Simulation summary

## hexagonal Hf4InGeN2 (space group P-6m2, no. 187), at the lattice parameters of Hf4InSnN2
DFT-PBEsol results
DOS within ~0.2 eV of E_F: 0.371 states/eV per atom

## orthorhombic K4SiGeSb4 (space group I222, no. 23), at the lattice parameters of K4SiGeAs4
DFT-PBEsol results
remark: doubtful: the gap is so narrow that the bands may be crossed or inverted
calculated smallest direct gap: 0.026 eV

## SrCu5 (space group F-43m)
MS-B86bl results
mean atomic volume: 15.4 A^3/atom
experimental value: SrCu5 (P6/mmm): volume = 16.21 Å³/atom (diffraction)

## KLiZnO2 (space group P3m1)
DFT-r2SCAN results
hole conductivity effective mass (directional harmonic mean): 1.307 m_0

## orthorhombic ZrGeSiN4 (space group Imma, no. 74)
DFT-PBEsol results
calculated smallest direct gap: 0.416 eV

## tetragonal V-Au compound VAu (space group P4/nmm, no. 129), at a pressure of 4 GPa
DFT-r2SCAN results
DOS within ~0.2 eV of E_F: 0.594 states/eV per atom
average Fermi velocity: 3.743 10⁵ m/s
spin polarization near the Fermi level: 26.14 %
largest on-site spin moment: 0.825 μB

## Cs5H3F2 (space group C2/m)
DFT-HSE06 results
calculated smallest direct gap: 3.902 eV

## trigonal CsGeO6I (space group P312, no. 149)
DFT-PBEsol results
C33: 63.25 GPa
C44: 13.09 GPa
isotropic Poisson ratio (VRH): 0.299
longitudinal sound velocity v_l (polycrystalline): 4.455 km s⁻¹
S-wave velocity of the polycrystalline material: 2.386 km s⁻¹
θ_D^el: 310.1 K

## monoclinic indium sulfide In3S2 (space group C2/m, no. 12)
PET-OMAD-S (machine-learned potential) results
mean atomic volume: 23.7 A^3/atom

## trigonal molybdenum tantalum niobium carbide MoTaNb2C2 (space group P3m1, no. 156)
DFT-r2SCAN results
DOS within ~0.2 eV of E_F: 0.344 states/eV per atom
direction-averaged Drude plasma frequency: 4.084 eV
intraband plasma energy for polarisation parallel to the basal plane: 3.968 eV
Drude plasma frequency for light polarized along c: 4.307 eV
product of resistivity and electron mean free path, averaged over directions: 16.36 10⁻¹⁶ Ω m²
basal-plane resistivity scaling figure of merit (ρ_0λ): 16.76 10⁻¹⁶ Ω m²

## trigonal CdZn3Se3Te (space group P3m1, no. 156), [11-20] axis strained uniaxially by -0.75%
SevenNet-0 (machine-learned potential) results
mean atomic volume: 26.4 A^3/atom

## K2CoF2Br2 (space group C2/m), +2% biaxial strain in the (001) plane
DFT-HSE06 results
remark: doubtful: two programs disagree under PBEsol
calculated band gap: 4.68 eV

## RaSr2Se3 (space group P-3m1), +1% biaxial strain in the (11-20) plane
DFT-r2SCAN results
lowest zone-center optical phonon frequency (negative if imaginary): 55.71 1/cm
⟨ε_∞⟩: 4.691
long-wavelength refractive index n_∞ averaged over polarisation directions: 2.166

## CsCd2GaSe4 (space group I-42m)
r2SCAN+D4 results
remark: doubtful
hole conductivity effective mass (directional harmonic mean): 0.378 m_0

## rhombohedral scandium indium sulfide Sc2InS (space group R-3m, no. 166)
DFT-HSE06 results
ΔH_f: -1.29 eV/atom

## Ta5NbN6 (space group I4/mmm)
PET-OMAD-S (machine-learned potential) results
bulk modulus K: 288 GPa

## tetragonal Hf-Zr-Zn-In compound HfZrZnIn (space group I4/mmm, no. 139), at a pressure of 15 GPa
DFT (LDA) results
calculated band gap: 0.00 eV

## tetragonal V-Mn compound V2Mn3 (space group I4/mmm, no. 139)
DFT-r2SCAN results
calculated band gap: 0.00 eV

## Cs2SeI4 (space group I4/mmm), -1.2% biaxial strain in the (001) plane
DFT-PBEsol results
mean atomic volume: 48.7 A^3/atom

## Cs2Cd2SSe2 (space group C2/m), +2% biaxial strain in the (100) plane
SevenNet-0+D3(BJ) (machine-learned potential) results
lowest zone-center optical phonon frequency (negative if imaginary): 33.49 1/cm

## orthorhombic Hf-Ta-Ni compound Hf3TaNi2 (space group Fmm2, no. 42)
mBEEF results
remark: doubtful: it includes the strain energy of another functional's geometry
ΔH_f: -0.31 eV/atom

## tetragonal ordered Sc0.75Ga0.25N (space group I4/mmm, no. 139), at a pressure of 5 GPa
DFT-r2SCAN results
(V − V_0)/V_0: -2.245 %

## monoclinic sodium aluminum sulfide NaAlS2 (space group C2, no. 5)
DFT (LDA) results
hole conductivity effective mass (directional harmonic mean): 1.685 m_0

## hexagonal Si5C (space group P-6m2, no. 187)
optB86b-vdW results
DOS within ~0.4 eV of E_F: 0.129 states/eV per atom